wurtzite InN (P6<sub>3</sub>mc, #186), -2.4% strain along the [11-20] axis, no transverse cell relaxation by PBE0 => calculated smallest direct gap 1.391 eV, energy relative to the unstrained cell 7.111 meV/atom, uniaxial stress, positive in tension -5.888 GPa [experiment: unstrained InN (P63mc): band gap = 0.7 eV (photoluminescence)]
Cd<sub>3</sub>Zn<sub>2</sub>Se<sub>2</sub>Te<sub>3</sub> (Imm2, #44), -1% (010) biaxial strain by HSE12+SOC => calculated smallest direct gap 1.514 eV, energy relative to the unstrained cell 1.529 meV/atom, mean in-plane stress, positive in tension -0.820 GPa